Computed values

With r2SCAN+rVV10, we obtain for HfFe4Zr (F-43m) a net moment of 1.20 μB/atom.
Calculations on monoclinic Au₂CdS₃SeSi (Cm) with HSE06 yield a calculated smallest direct gap of 1.838 eV and a median energy of the optical transitions of 6.092 eV.
Calculations on In3P2Sb (I4/mmm) (at 3 GPa) with r²SCAN yield a lattice constant a of 4.007 Å, a lattice constant c of 16.82 Å, a density of 6.497 g/cm³, a mean distance to the nearest neighbour of 2.701 Å, a shortest distance from Sb to its first shell of neighbours of 2.833 Å and a longest distance from Sb to its first shell of neighbours of 2.960 Å.
With LDA, we obtain for trigonal ordered GeS₀.₅Te₁.₅ (P3̄m1) (on the lattice of Hf2STe3) a density of states within about 0.4 eV of the Fermi level of 0.640 states/eV per atom.
Calculations on hexagonal cobalt monogermanide (CoGe) (P6₃/mmc) (started as P63/mmc) with r²SCAN yield a volume of 13.4 Å³/atom.
Calculations on monoclinic Nb₂Se₁₀Sn₃ (C2/m) with HISS yield a calculated band gap of 0.42 eV.
With PBEsol, we obtain for ScTaO4 (Cmmm) (+2% uniaxial strain along [010]) an energy relative to the unstrained cell of 3.644 meV/atom and a uniaxial stress, positive in tension of 5.143 GPa.
With PET-OMat-S (machine-learned potential), we obtain for tetragonal Al₄HfPd₅ (P4/mmm) an energy of formation of -0.83 eV/atom.
Calculations on tetragonal Ni₉Sb₂Zn (P4/mmm) with PBEsol yield a density of states within about 0.4 eV of the Fermi level of 0.825 states/eV per atom, a spin polarisation near the Fermi level of -6.88 %, a shear modulus (Hill average) of 85.87 GPa, a Young's modulus (Hill average) of 224.8 GPa, an elastic constant C11 of 289.4 GPa and an elastic constant C12 of 142.5 GPa.
Calculations on hexagonal Ga₃Sc₅ (P6₃/mcm) (on the lattice of Sc5Pb3) with r²SCAN yield a density of states within about 0.4 eV of the Fermi level of 0.971 states/eV per atom.
With HSE06, we obtain for hexagonal Al₂Mg₂O₅ (P6₃/mmc) a calculated smallest direct gap of 5.457 eV, a hole mass (harmonic mean over directions) of 2.237 m_e and a median energy of the optical transitions of 13.43 eV.
Calculations on hexagonal tin(II) sulfide (SnS) (P6₃/mmc) with SevenNet-0 (machine-learned potential) yield a volume of 25.1 Å³/atom. In experiments on SnS (Pnma), the volume is 24.54 Å³/atom (diffraction).